Volume: theory against experiment

Mn2Sn (P63/mmc). Calculations give 17.75 Å³/atom with r2SCAN. In the lab it is 15.23 Å³/atom (diffraction) and 15.48 Å³/atom (diffraction).

Cs2Ba3(P2O7)2 (P212121). Calculations give 18.44 Å³/atom with PBE, 17.36 Å³/atom with r2SCAN+rVV10 and 16.62 Å³/atom with LDA. Experiment gives 17.60 Å³/atom (296 K, diffraction).

KLiP2O6 (P21/c). Calculations give 13.86 Å³/atom with r2SCAN and 13.47 Å³/atom with r2SCAN+rVV10. Measurements give 13.83 Å³/atom (diffraction).

C2H2Cu3I2N3 (P2/c). Calculations give 16.37 Å³/atom with r2SCAN+rVV10. Experiment gives 17.23 Å³/atom (90 K, diffraction).

RuGa3 (P42/mnm). Calculations give 17.55 Å³/atom with r2SCAN, 18.08 Å³/atom with PBE and 17.35 Å³/atom with PBEsol. Measurements give 17.56 Å³/atom (diffraction).

C6H7BrO3 (P212121). Calculations give 9.65 Å³/atom with r2SCAN+rVV10. Experiment gives 10.18 Å³/atom (200 K, diffraction).

BaCo2(PO4)2 (R-3). Calculations give 12.81 Å³/atom with MACE-MPA-0 (machine-learned potential), 12.47 Å³/atom with PBE and 12.14 Å³/atom with r2SCAN. In the lab it is 12.15 Å³/atom (298 K, diffraction).

KZnBe3F9 (P-6c2). Calculations give 12.85 Å³/atom with r2SCAN, 12.66 Å³/atom with r2SCAN+rVV10 and 12.66 Å³/atom with r2SCAN0. In the lab it is 12.90 Å³/atom (diffraction).

YAl2Ge2 (P-3m1). Calculations give 20.71 Å³/atom with HSE06, 21.08 Å³/atom with PBE and 20.33 Å³/atom with PBEsol. Experiment gives 20.52 Å³/atom (diffraction).

KMnF4 (P21/c). Calculations give 14.18 Å³/atom with r2SCAN, 14.26 Å³/atom with PBEsol and 14.71 Å³/atom with HSE06. Measurements give 14.23 Å³/atom (diffraction) and 14.15 Å³/atom (293 K, diffraction).

MgC20N2F28 (P-1). Calculations give 11.22 Å³/atom with r2SCAN+rVV10. Experiment gives 11.85 Å³/atom (100 K, diffraction).

C10H20MgO12 (P-1). Calculations give 8.26 Å³/atom with r2SCAN+rVV10, 8.533 Å³/atom with HSE06+D3(BJ) and 8.524 Å³/atom with rVV10. Measurements give 8.84 Å³/atom (296 K, diffraction).